DFT results

With r²SCAN+D3(BJ), we obtain for RuCaSrH$_{6}$ (space group F$\bar{4}$3m, No. 216) an electron band mass of 0.70 m_0.
With r2SCAN, we obtain for La$_{6}$N$_{4}$TeS (space group C2/m, No. 12) a formation energy of -1.7 eV/atom.
With r2SCAN, we obtain for CsNaCd2P2 (space group P-3m1) a formation energy of -0.4 eV/atom.
Calculations on TaHf$_{2}$S$_{3}$Te$_{3}$ (space group P3m1, No. 156) with rVV10 yield a volume of 26 Å³ per atom.
Calculations on AlZn$_{2}$RbS$_{4}$ (space group I$\bar{4}$2m, No. 121) with r2SCAN yield an electron band mass of 0.22 m_0.
Calculations on bixbyite In2O3 (space group Ia-3) with GW (G₀W₀@r²SCAN) yield a calculated bandgap energy of 2.0 eV. Experimentally, it has a band gap of 2.95 eV (ceramic, diffuse reflectance).
Calculations on VCoGe (space group F-43m) with HSE06 yield a volume of 13 Å³ per atom.
Calculations on In$_{7}$As$_{2}$Sb$_{5}$ (space group R3m, No. 160) ([11$\bar{2}$0] axis strained uniaxially by +1.5%) with PBEsol (remark: without LO-TO splitting) yield a top zone-centre optical mode of 203 cm-1.
With r2SCAN, we obtain for HfCu3Se2S2 (space group Cmm2) a density of states within about 0.4 eV of the Fermi energy of 0.695 states/eV per atom, a highest zone-center phonon frequency of the computed cell of 376.6 cm-1 and an E$_{mix}$ (ref. HfCu$_{3}$S$_{4}$ and HfCu$_{3}$Se$_{4}$, both P$\bar{4}$3m) of -4.455 meV per atom.
Calculations on Cu$_{3}$Nb (space group Pm$\bar{3}$m, No. 221) with PBEsol+DMFT yield a largest screened d-shell local moment in the paramagnetic phase of 0.992 μB, a largest instantaneous d-shell magnetic moment of 2.036 μB and a quasiparticle mass enhancement of 1.469.
Calculations on KO (space group P42/mnm) with mTASK yield a median photon energy of the optical transitions of 15.98 eV.
Calculations on eta-AuSn4 (space group Ccce) (+1.6% biaxial strain in the (001) plane) with r2SCAN yield a calculated bandgap energy of 0.0 eV.
Calculations on AlGaAg$_{2}$Se$_{4}$ (space group I$\bar{4}$2m, No. 121) with MACE-MPA-0 (machine-learned potential) yield a VRH shear modulus G of 16.08 GPa, a Hill-averaged Young's modulus of 43.47 GPa, a c$_{11}$ of 57.08 GPa, a c$_{12}$ of 41.88 GPa, a c$_{13}$ of 42.17 GPa and a c$_{33}$ of 79.47 GPa.
Calculations on β-Ni$_{4}$Mo with r2SCAN yield a density of states within about 0.2 eV of the Fermi energy of 0.984 states/eV per atom, a direction-averaged ω$_{p}$ of 3.255 eV, an ω$_{p}$ (basal plane) of 2.946 eV, a c-axis Drude plasma frequency of 3.799 eV, a directionally averaged resistivity–mean free path product of 10.89 10⁻¹⁶ Ω m² and a bulk resistivity × MFP, basal plane of 12.34 10⁻¹⁶ Ω m².
With HSE06, we obtain for PbSnNb$_{10}$ (space group C2/m, No. 12) ([100] axis strained uniaxially by -0.75%) a volume of 18 Å³ per atom.
Calculations on Ge$_{2}$BiSbTe$_{5}$ (space group R3m, No. 160) with optB86b-vdW yield a formation energy of -0.1 eV/atom.